Simulation summary

r²SCAN+U gives MgScO2Cl (P2/m, #10) a mean atomic volume of 13.7 Å^3/atom.
PBE predicts that Np2SbO2 (I4/mmm, #139) has a highest magnetic moment on any atom of 3.00 Bohr magnetons, a saturation magnetisation μ_0M_s of 0.87 T, a magnitude of the spin polarisation of the Fermi-level density of states of 99 % and an energy gain of the FM state over the most stable alternative spin configuration of 17 meV per magnetic atom.
Experiment gives UO3 (Pm-3m) a volume of 18.06 Å³/atom (diffraction) and a formation enthalpy of -291.5 kcal/mol (δ, cubic, 298 K). the learned potential PET-OMATPES, at its own relaxed structure and not DFT's gives delta-UO3 a volume after relaxation with a machine learning potential of 17.69 Å^3/atom, a MLFF-predicted E_form after MLFF relaxation of -3.259 eV/atom and a MLIP energy above competing phases (MLIP-relaxed structures) of -79 meV per atom.
r²SCAN gives GdCo3B2 (P6/mmm) a ρ_calc of 9.09 g/cm^3, an energy above the convex hull of competing phases of 37 meV per atom and a cohesion energy of 5.46 eV/atom.
r²SCAN predicts that Mn2Cr4TeSe7 (R3m, #160) has a ρ_calc of 5.32 g/cm^3, an energy above the convex hull of competing phases of 10 meV per atom and a cohesion energy of 3.73 eV/atom.
HSE06 gives CaMg4ZnP4 (P3m1, #156) a theoretical Eg of 1.93 eV.
r²SCAN+rVV10 gives Be3SbN3 (P-3, #147) a ρ_calc of 3.96 g/cm^3, an energy above the convex hull of competing phases of 265 meV per atom and a cohesion energy of 4.76 eV/atom.
HSE06+D3 predicts that YTiO2N (P212121, #19) has a mean atomic volume of 11.0 Å^3/atom.
r²SCAN+U gives NiGaF6 (P-1) (remark: the magnetic order is undecided) a net spin moment of 0.00 Bohr magnetons per atom.
r²SCAN+rVV10 predicts that Th2Te (P4/nmm, #129) has a ρ_calc of 10.78 g/cm^3, a cohesion energy of 5.74 eV/atom and a density of states at the Fermi level of 1.209 per eV per atom.
r²SCAN+D4 gives (C3NSCl3)2(Cl2) (P-1, #2) a mean atomic volume of 20.2 Å^3/atom.
r²SCAN gives GdNiBC (P4/nmm, #129) a modulus of rigidity (G) of 88 GPa and a modulus of elasticity in tension of 225 GPa.
r²SCAN with independent particles and HSE06's gap gives Mg2CoH5 (I4mm) (gap: HSE06, wavelength: 589, thickness: 500) an ion-clamped dielectric constant within the independent-particle approximation (IPA) of 5.96.
PBEsol predicts that Sm2Mg3Tl (R-3m, #166) has a non-f band gap (PBEsol, valence from the Hubbard-I limit) of 0.0 eV.
r²SCAN gives K2NaRhH6 (Fm-3m) an energy required to liberate one H2 molecule of 1.39 eV per molecule and a first-step weight loss due to H2 release of 2.88 %.
PBE predicts that Li7SnGe (Cmmm, #65) has a theoretical Eg of 0.00 eV.
r²SCAN gives Li4ZrS4 (C2/m, #12) a relative mass taken up as O2 in the first step of 12.9 %.
r²SCAN predicts that Ni5CuGa2Al2 (R-3m) (no spin) has a mean atomic volume of 11.6 Å^3/atom.
PBE predicts that La3Sb (Pm-3m, #221) has a ρ_calc of 7.12 g/cm^3, an energy above the convex hull of competing phases of 57 meV per atom, a cohesion energy of 4.47 eV/atom and a density of states at the Fermi level of 1.22 per eV per atom.
PBE predicts that MgV2H6 (R-3m, #166) has a formation energy of -0.20 eV/atom.
r²SCAN+rVV10 gives alpha-CuAlCl4 an energy required to liberate one Cl2 molecule of 2.54 eV per molecule and a first-step weight loss due to Cl2 release of 15.3 %.
r²SCAN gives LiTaCo2H6 (Fm-3m, #225) a modulus of rigidity (G) of 47 GPa and a modulus of elasticity in tension of 130 GPa.
r²SCAN+rVV10 predicts that K2Eu2OTe2 (I4/mmm, #139) (remark: the magnetic order is undecided) has a highest magnetic moment on any atom of 6.69 Bohr magnetons, a saturation magnetisation μ_0M_s of 0.76 T, a magnitude of the spin polarisation of the Fermi-level density of states of 100 % and an energy gain of the FM state over the most stable alternative spin configuration of 0.0 meV per magnetic atom.
r²SCAN+U predicts that ZrVF6 (R-3, #148) has a ρ_calc of 3.15 g/cm^3.